When Ge1 Sn3 Te4 [Fmmm] is calculated with PET-OMat-S (machine-learned potential), the volume is 31.5 Å³/atom. We ran PBEsol on In4NP2As [Pmm2] (Pmm2 order with 29% unlike pairs) and found that its volume is 23.1 Å³/atom. When HfZrB4 [P6/mmm] (-1% biaxial strain in the (10-10) plane) is calculated with HISS, the volume is 9.8 Å³/atom. We ran rVV10 on C2 N4 O4 Te3 [C2/c] (+1% uniaxial strain along [100]) and found that its volume is 17.4 Å³/atom. When ScSi2 (scandium disilicide) [I4/mmm] is calculated with LDA, the volume is 16.0 Å³/atom. In experiments on ScSi2 (P6/mmm), the volume is 15.02 Å³/atom (diffraction). When Ni1 Ta1 [Pm-3m] is calculated with optB88-vdW, the volume is 14.5 Å³/atom. When In2TeSe [P-6m2] is calculated with r2SCAN+D3(BJ), the volume is 32.6 Å³/atom. We ran HSE06 on Ga2 In1 Sc1 Se6 [Imm2] and found that its volume is 25.2 Å³/atom. We ran LDA on cubic PbZrO3 [Pm-3m] and found that its volume is 13.9 Å³/atom. Measurements on PbZrO3 (Pbam) find a volume of 14.27 Å³/atom (100 K, diffraction). When Co2 Ta1 [Fd-3m] (+0.75% biaxial strain in the (001) plane) is calculated with PET-OMat-S (machine-learned potential), the volume is 12.7 Å³/atom. Experimentally, unstrained Co2 Ta1 (Fd-3m) has a volume of 12.59 Å³/atom (diffraction). When Al2 O9 Sc3 Ti1 [P-3m1] is calculated with r2SCAN, the volume is 10.2 Å³/atom. When Al3 As4 In3 Sb2 [P3m1] is calculated with MS1, the volume is 28.1 Å³/atom. We ran HSE06+D3 on SiH3Br (bromosilane) [Cmc21] and found that its volume is 18.4 Å³/atom. When Cr3 Ru1 Ta2 [R-3m] is calculated with PBEsol, the volume is 13.9 Å³/atom. We ran HSE06 on Cu2 Na1 S4 V1 [P-42m] (+1.2% uniaxial strain along [110]) and found that its volume is 25.5 Å³/atom. We ran SevenNet-0 (machine-learned potential) on Cr3Pt7 [C2/m] and found that its volume is 14.7 Å³/atom. When As1 B2 P1 [R3m] (-2.4% biaxial strain in the (10-10) plane) is calculated with GFN1-xTB (tight binding), the volume is 12.0 Å³/atom. We ran PBEsol on Pt2Au3 [R-3m] and found that its volume is 16.1 Å³/atom. When C1 Mo1 N1 Zr1 [R3m] (at 12 GPa) is calculated with PET-MAD-S 1.6 (machine-learned potential), the volume is 10.9 Å³/atom. We ran MACE-MPA-0 (machine-learned potential) on Br1 Lu3 O4 [P4/mmm] and found that its volume is 16.0 Å³/atom. We ran rev-vdW-DF2 on Hf1 Pt1 Se6 Sn1 [P3m1] and found that its volume is 24.1 Å³/atom. When Pb5STe4 [R-3m] is calculated with SevenNet-l3i5 (machine-learned potential), the volume is 33.6 Å³/atom. We ran HSE06+D3(BJ) on C8H8O2Te2 [P-1] (at 6 GPa) and found that its volume is 8.9 Å³/atom. When Mn3 Ni1 Si4 Y2 [P-4m2] is calculated with HSE06 (remark: doubtful), the volume is 16.9 Å³/atom.